Simulation summary

With HSE06, we obtain for hexagonal beryllium selenide BeSe$_2$ in P6$_3$/mmc (at 2 GPa) a mean atomic volume of 18.3 Å³/atom.
Calculations on hexagonal barium indium phosphide BaInP in P6$_3$/mmc with LDA yield a mean atomic volume of 27.8 Å³/atom.
With LDA, we obtain for tetragonal Li-Zr-Pt compound LiZrPt$_2$ in P4/mmm a mean atomic volume of 15.4 Å³/atom.
Calculations on monoclinic Pd-Co compound Pd$_3$Co$_7$ in C2/m with r²SCAN yield a mean atomic volume of 12.3 Å³/atom.
In the lab, C10H8BCl2N2 (P-1) at ambient pressure shows a volume of 11.18 Å³/atom (100 K, diffraction). With rVV10, we obtain for C10H8BCl2N2 in P-1 (at 4 GPa) (remark: doubtful: the cell isn't fully relaxed) a mean atomic volume of 9.3 Å³/atom.
Calculations on δ-Al3Ni2 in P-3m1 with EAM (force field) yield a mean atomic volume of 13.4 Å³/atom.
Calculations on orthorhombic W-Ru-Co compound W$_2$Ru$_5$Co in Amm2 with MACE-MPA-0 (machine-learned potential) yield a mean atomic volume of 14.0 Å³/atom.
Calculations on CrIr7 in Fm-3m (-1.5% biaxial strain in the (111) plane) with r²SCAN (remark: doubtful) yield a mean atomic volume of 13.7 Å³/atom.
With BEEF-vdW, we obtain for tetragonal Ru-Al compound Ru$_2$Al$_3$ in I4/mmm (at 2.5 GPa) a mean atomic volume of 13.7 Å³/atom.
With PBEsol, we obtain for tetragonal Fe-Pt-Au-Cu compound FePtAuCu in I-4m2 a mean atomic volume of 13.8 Å³/atom.
With r²SCAN, we obtain for rhombohedral scandium carbide Sc$_3$C$_2$ in R-3m (at 10 GPa) a mean atomic volume of 15.1 Å³/atom.
Calculations on trigonal scandium silver selenide ScAgSe$_2$ in P-3m1 (+1.5% biaxial strain in the (10-10) plane) with r²SCAN yield a mean atomic volume of 22.2 Å³/atom.